strontium titanium lead oxide Sr3TiPbO7 (I4mm) by hybrid DFT (HSE06) → computed Eg^dir 3.326 eV, harmonic mean of the directional hole effective masses 0.520 m0
Al5N3O3 (Pmm2) by DFT-PBEsol → computed Eg^dir 3.342 eV
ordered Bi2S0.5Se0.5Te2 (R3m) by TM → computed Eg^dir 0.261 eV
sodium lanthanum silver chloride NaLaAg2Cl6 (R3), at 6 GPa by DD-RSH-CAM → computed Eg^dir 5.740 eV
Rb3KZn2Pb2 (Pm), on the lattice of Rb3KCd2Pb2 by DFT-PBEsol (remark: doubtful: the gap is so narrow that the bands may be crossed or inverted) → computed Eg^dir 0.312 eV
C9H3Cl2NO2S (C2/c), at 1.5 GPa by HSE06+D3 → computed Eg^dir 3.688 eV
BaILaO6 (P312) by hybrid DFT (HSE06) → computed Eg^dir 3.783 eV
hafnium tin selenide HfSn4Se10 (P-3m1), +0.5% biaxial strain in the (0001) plane by r²SCAN+rVV10 → computed Eg^dir 1.234 eV
F6NO2P (C2/m), at 1 GPa by GW (G0W0 from r²SCAN) → computed Eg^dir 9.733 eV
InN (indium nitride) (R3m) by hybrid DFT (HSE06) → computed Eg^dir 0.548 eV [observed: InN (wurtzite, P63mc): band gap = 0.7 eV (298 K, approximate)]
sodium copper selenide NaCuSe (Cmme), -1% biaxial strain in the (001) plane by AM05 → computed Eg^dir 2.132 eV
CdZn4S2Se3 (Imm2), -3% biaxial strain in the (100) plane, other dimensions held by hybrid DFT (HSE06) → computed Eg^dir 2.489 eV, harmonic mean of the directional hole effective masses 0.349 m0, mean in-plane normal stress in the tension-positive convention -5.109 GPa
BrCl5K2Te (I4mm), +2.4% uniaxial strain along [100], other dimensions held by evGW0@r²SCAN → computed Eg^dir 4.538 eV
C6H5N3OSe (P21), at 6 GPa by revPBE0 → computed Eg^dir 3.640 eV
C6H4BrPO2 (P1), at 2 GPa by DD-r²SCANH → computed Eg^dir 4.984 eV
Na2PtC6N6 (P-31m) by DFT (LDA) → computed Eg^dir 5.719 eV
rock-salt beryllium oxide by PBE0 → computed Eg^dir 11.53 eV [observed: BeO (P63mc): band gap = 10.5 eV (300 K, average over anisotropy)]
Ag2CaGeS2Se2 (Fmm2) by DFT-PBEsol → computed Eg^dir 1.105 eV
C2H7N3S2 (P-1) by vdW-DF2 → computed Eg^dir 1.427 eV
anatase TiO2 (I41/amd), +1.12% shear strain between [001] and [100] by DD-RSH-CAM → computed Eg^dir 4.950 eV [observed: unstrained TiO2 (anatase, I41/amd): smallest direct gap = 3.98 eV (experiment quoted from earlier work)]
chalcopyrite silver gallium telluride, at 0.5 GPa by hybrid DFT (HSE06) → computed Eg^dir 1.226 eV [observed: AgGaTe2 (I-42d) at ambient pressure: band gap = 1.32 eV]
sodium scandium silver chloride NaScAg2Cl6 (R3), at 6 GPa by evGW0@PBEsol → computed Eg^dir 5.861 eV
Al4B3GaN8 (P3m1) by DFT (LDA) → computed Eg^dir 1.252 eV
HfKNbO6Sr (F-43m) by B1WC → computed Eg^dir 3.845 eV